Simulation summary

| formula | symmetry | case | theory | result | expt. |
|---|---|---|---|---|---|
| hexagonal GdH3O3 | - | (0001) slab, d_slab = 5.4 Å | DFT (PBE) | calculated band gap Eg 3.02 eV | - |
| CdInGaS4 | Ama2, no. 40 | - | PET-MAD-S 1.6 (machine-learned potential) | volume 24.8 A^3/atom | CdInGaS4 (P3m1): volume = 24.13 Å³/atom (diffraction) |
| HfO2 | Pbca, no. 61 | (001) slab, d_slab = 15.3 Å | DFT (PBEsol) | electron affinity (EA) 3.53 eV | HfO2 (phase not stated): electron affinity = 2.5 eV |
| θ-Al2O3 | - | neutral vacant oxygen site (Va(O)) (site 2 of 3), oxygen-rich, 30 atoms/cell | MACE-MPA-0+D3(BJ) (machine-learned potential) | defect formation energy 8.10 eV | - |